First-principles data

crystal	symmetry	case	experimental value	functional	remark	result
LuAuSn	P63mc	-	LuAuSn (F-43m): volume 23.58 Å³/atom (diffraction)	r2SCAN	-	cell volume per atom 22.7 Å3/atom
NiMnInAl	P4/mmm	4 + 4 superlattice	-	PBE	-	formation energy from the elements -0.19 eV per atom
InS	-	nanosheet	-	r2SCAN	-	E<sub>vac</sub> − E<sub>CBM</sub> 4.33 eV
ZnCdSeTe	P3m1	-	-	MACE-MPA-0+D3(BJ) (machine-learned potential)	-	formation energy from the elements -0.50 eV per atom
SnAlNi<sub>2</sub>Cu<sub>3</sub>Ag	Pmm2	2 + 2 superlattice	-	r2SCAN	-	density ρ 8.709 g/cm^3; avg. NN distance r<sub>NN</sub> 2.576 Å; cell parameter a 3.878 Å; b-axis lattice constant 3.890 Å; cell parameter along the c axis 14.20 Å; average distance d<sub>avg</sub> from Sn to the 12 nearest atoms 2.719 Å
Zn<sub>3</sub>LiNaTe<sub>4</sub>	P-43m	1 + 1 superlattice	-	PBEsol+D3(BJ)	doubtful: it includes the strain energy of another functional's geometry	formation energy from the elements -0.44 eV per atom
MnSSe	P2/m	-	-	rev-vdW-DF2	-	N(E) within ~0.4 eV of E<sub>F</sub> 0.514 states/eV per atom; spin polarization P close to the Fermi level -22.05 %; largest atomic spin magnetic moment 2.737 μB
Co<sub>2</sub>Pt<sub>2</sub>Fe<sub>3</sub>Mn	Amm2	-	-	PBEsol	-	magnetization M 1.90 Bohr magnetons per atom
PbHg<sub>2</sub>GeO<sub>6</sub>	R32	2 + 2 superlattice	-	revPBE	-	cell volume per atom 13.3 Å3/atom
Pd2AsPBr2	P21	-	-	PET-OMAD-S (machine-learned potential)	doubtful: it relaxed to a cell whose proportions differ from the given one's by over 8%	cell volume per atom 20.5 Å3/atom
TiZrSi<sub>2</sub>	Pmc2<sub>1</sub>	4 + 4 superlattice	-	WC	doubtful: it includes the strain energy of another functional's geometry	formation energy from the elements -0.89 eV per atom
Mg2CdAsP	P-4m2	4 + 4 superlattice	-	PBEsol	doubtful: differences from other cells or methods may come from unequal k-meshes, smearings or other settings	N(E) within ~0.4 eV of E<sub>F</sub> 0.136 states/eV per atom
ZnBaNF	P4/nmm	-	-	WC	-	calculated E<sub>gap</sub> 1.46 eV
SbNbCS	Imm2	-	-	PBEsol	-	N(E) within ~0.4 eV of E<sub>F</sub> 0.337 states/eV per atom
GeSe	-	nanosheet	-	rev-vdW-DF2	doubtful	E<sub>vac</sub> − E<sub>CBM</sub> 3.98 eV
chalcopyrite CdGeAs<sub>2</sub>	-	-	-	SCAN	-	cell volume per atom 25.2 Å3/atom
GeBrI	-	nanosheet, two layers, turned 180°, I over Ge	-	HSE06	-	calculated minimum direct energy gap 2.975 eV
Co<sub>4</sub>ZrHf	F-43m	1 + 1 superlattice	-	TPSS	-	N(E) within ~0.4 eV of E<sub>F</sub> 1.265 states/eV per atom
ZnCdC2O6	R-3	1 + 1 superlattice	-	PBEsol	-	cell volume per atom 10.3 Å3/atom
BiTeF	P6<sub>3</sub>mc	-	-	r2SCAN	-	cell parameter a 4.172 Å; cell parameter along the c axis 11.12 Å; density ρ 7.041 g/cm^3; avg. NN distance r<sub>NN</sub> 2.699 Å; average distance d<sub>avg</sub> from Bi to the 3 nearest atoms 2.548 Å
W<sub>3</sub>Mo<sub>3</sub>Nb<sub>2</sub>	R-3m	1 + 1 superlattice	-	PBE	-	N(E) within ~0.4 eV of E<sub>F</sub> 0.484 states/eV per atom
WSeTe	-	sheet, two layers, parallel, Te over Se	-	r2SCAN	doubtful	IP 5.47 eV
H<sub>2</sub>Cd<sub>2</sub>O<sub>2</sub>BrCl	P3m1	1 + 1 superlattice	-	PBE	-	hole effective mass (harmonic mean over directions) 0.874 m_e
Bi<sub>2</sub>Se<sub>3</sub>	-	nanosheet, two layers, parallel, Se over Bi	-	HSE06	-	IP 5.95 eV
GaAlPt<sub>2</sub>Hf<sub>4</sub>	Pmmm	2 + 2 superlattice	-	r2SCAN	-	density ρ 13.89 g/cm^3; avg. NN distance r<sub>NN</sub> 2.890 Å; cell parameter a 3.114 Å; b-axis lattice constant 3.911 Å; cell parameter along the c axis 23.56 Å; average distance d<sub>avg</sub> from Ga to the 12 nearest atoms 2.949 Å
Sb2SeTe2	-	sheet	-	MS2	doubtful	IP 5.50 eV
ZrSc<sub>2</sub>As<sub>2</sub>SeS	Pmmm	1 + 1 superlattice	-	WC	-	N(E) within ~0.4 eV of E<sub>F</sub> 0.359 states/eV per atom
α-Ti	P63/mmc	-	-	AM05	doubtful: the average over energy may be far from the value at the Fermi level itself, and can even change the other way	N(E) within ~0.4 eV of E<sub>F</sub> 1.184 states/eV per atom
MoWRe6	P-6m2	2 + 2 superlattice	-	PBEsol	-	formation energy from the elements 0.13 eV per atom
HfSeTe	-	nanosheet, two layers, turned 180°, Te over Hf	-	PBE+D3(BJ)	-	N(E) within ~0.2 eV of E<sub>F</sub> 0.222 states/eV per atom; interlayer binding energy E<sub>b</sub> of the two sheets 0.394 J/m2
NbS<sub>2</sub>	-	nanosheet, two layers, turned 180°, S over a hollow	-	PBE+D3(BJ)	-	cell parameter a 3.303 Å; avg. NN distance r<sub>NN</sub> 2.465 Å; distance between the outermost atomic planes 8.938 Å; center-to-center interlayer distance 5.799 Å
Pd4SiGe3	Pm	-	-	PET-OMat-S (machine-learned potential)	-	bulk modulus B<sub>0</sub> 126 GPa